Calculated properties

We ran SCAN on tetragonal Li2PdH4 in No. 139 and found that its calculated band gap E_g is 1.65 eV.
We ran PBEsol on a (110)-oriented surface of monoclinic Th3B2C3 in No. 10 (thickness t = 13.0 Å) and found that its WF is 2.82 eV.
We ran PBE on a (10-10)-oriented surface of hexagonal close-packed Al (thickness t = 14.8 Å) (remark: doubtful) and found that its DOS near E_F (about ±0.2 eV) is 0.456 states/eV per atom.
When neutral Al on the Y site (Al_Y) in tetragonal InYAl2N4 in No. 111 (32-atom cell, chemical potentials of the pure elements) is calculated with PET-OMat-S (machine-learned potential), the formation energy is -0.19 eV.
We ran PBEsol on orthorhombic MgHfZrO5 in No. 38 and found that its V/N is 13.2 Å³ per atom.
When a neutral Ge-on-W antisite (next to 10 Si) in W4GeSi7 in Amm2 (24-atom cell, from the pure elements) is calculated with PBE, the formation energy is 5.27 eV.
We ran PBEsol on LiInTe2 in I4/mcm and found that its V/N is 28.1 Å³ per atom.
When monoclinic HfSSe in No. 12 is calculated with PBE+D3(BJ), the V/N is 22.9 Å³ per atom.
We ran PBE on monoclinic ordered Sc0.6In0.4N in No. 12 and found that its mean clamped-ion dielectric constant is 9.679.
When a (100)-oriented surface of tetragonal GaAl2P3 in No. 119 (thickness t = 7.8 Å) is calculated with PBE, the EA is 4.26 eV.
When monoclinic ordered Zr0.5Ti0.5S2 in No. 11 is calculated with PBE, the separation of the closest pair of atoms is 2.422 angstrom.
We ran PBEsol on a (010)-oriented surface of orthorhombic TaNbW2Mo2 in No. 38 (thickness t = 6.8 Å) and found that its DOS near E_F (about ±0.2 eV) is 0.915 states/eV per atom.
When monoclinic HfGeO4 in No. 7 is calculated with PBE, the ρ_calc is 8.149 g cm⁻³, the average distance from each atom to its closest neighbor is 1.886 angstrom, the a is 4.881 angstrom, the lattice parameter b is 4.949 angstrom, the unit-cell parameter c is 5.350 angstrom and the β (conventional cell) is 96.45 degrees.
Experiment gives Zr (P63/mmc) a volume of 23.28 Å³/atom (diffraction). We ran PBEsol on alpha-Zr in P63/mmc and found that its V/N is 22.5 Å³ per atom.
When Ba3SrSi4N8 in Cm is calculated with revPBE+D3(BJ), the calculated band gap E_g is 3.03 eV.
When CdGeBr6 in R3 is calculated with r2SCAN+D3(BJ), the a is 6.668 angstrom, the unit-cell parameter c is 18.36 angstrom, the ρ_calc is 4.681 g cm⁻³, the average distance from each atom to its closest neighbor is 2.532 angstrom and the mean interlayer spacing ⟨d⟩ is 6.122 angstrom.
When monoclinic In3Al4PAs6 in No. 8 is calculated with r2SCAN, the calculated band gap E_g is 1.25 eV.
We ran r2SCAN on a 2D sheet of monoclinic NbWTe4 in No. 8 (1L nanosheet) (remark: doubtful: it includes the strain energy of another functional's geometry) and found that its formation energy per atom is -0.26 eV atom⁻¹.
We ran PBE on a (11-20)-oriented surface of rhombohedral GaInAsSb in No. 160 (thickness t = 4.4 Å) and found that its calculated band gap E_g is 1.28 eV.
We ran PBEsol on neutral In on the Al site (In_Al) in orthorhombic In2AlN3 in No. 36 (supercell of 36 atoms) and found that its mean radial shift ⟨Δr⟩ of the defect's first neighbours (negative if inward) is 0.199 angstrom and its max. displacement of host atoms is 0.205 angstrom.
We ran PET-OMat-S (machine-learned potential) on monoclinic TiGeSi in No. 15 and found that its formation energy per atom is -0.47 eV atom⁻¹.
When a Sn atom occupying an As lattice site (Sn_As) in hexagonal Tl3AsO4 in No. 173 (1 out of 4) is calculated with MS2 (remark: doubtful: it includes the strain energy of another functional's geometry), the ΔE_sub is 1.95 eV.
When a neutral S vacancy in CsLiSO4 in P63 (28-atom cell, from the pure elements) is calculated with LDA (remark: doubtful: it includes the strain energy of another functional's geometry), the formation energy is 14.03 eV.
When tetragonal NaSr2LaTi4O12 in No. 111 is calculated with r2SCAN+rVV10, the formation energy per atom is -3.45 eV atom⁻¹.
We ran rev-vdW-DF2 on Sn substituting for Si in HfPdSi in Pnma (1 in 8) (remark: doubtful: it includes the strain energy of another functional's geometry) and found that its ΔE_sub is 1.83 eV.
When a (100)-oriented surface of tetragonal Cu2As in No. 129 (thickness t = 3.7 Å) is calculated with r2SCAN+rVV10, the WF is 5.09 eV.
We ran PBE on cubic NiSiAs in No. 216 and found that its DOS near E_F (about ±0.4 eV) is 0.538 states/eV per atom.
When a (010)-oriented surface of orthorhombic In2GaSb3 in No. 44 (thickness t = 13.5 Å) is calculated with LDA, the ionization potential is 4.58 eV.
When a (10-10)-oriented surface of hexagonal PdNiSi in No. 189 (thickness t = 10.7 Å) is calculated with PBE, the DOS near E_F (about ±0.2 eV) is 0.353 states/eV per atom.
When neutral Se on the Ge site (Se_Ge) in monoclinic ordered Sn0.5Ge0.5Se2 in No. 10 (+1.5% biaxial strain in the (100) plane (hexagonal {0001}), 24-atom supercell, referenced to the pure elements) is calculated with PET-OMat-S (machine-learned potential) (remark: doubtful: it includes the strain energy of another functional's geometry), the formation energy is 0.83 eV.
We ran LDA on a (11-20)-oriented surface of rhombohedral CuInPI in No. 160 (thickness t = 10.3 Å) and found that its γ_surf is 0.53 J/m2.
We ran LDA on a 2D sheet of rhombohedral BiSbSTe2 in No. 160 (3 ML) and found that its energy of cleavage is 0.49 J/m2.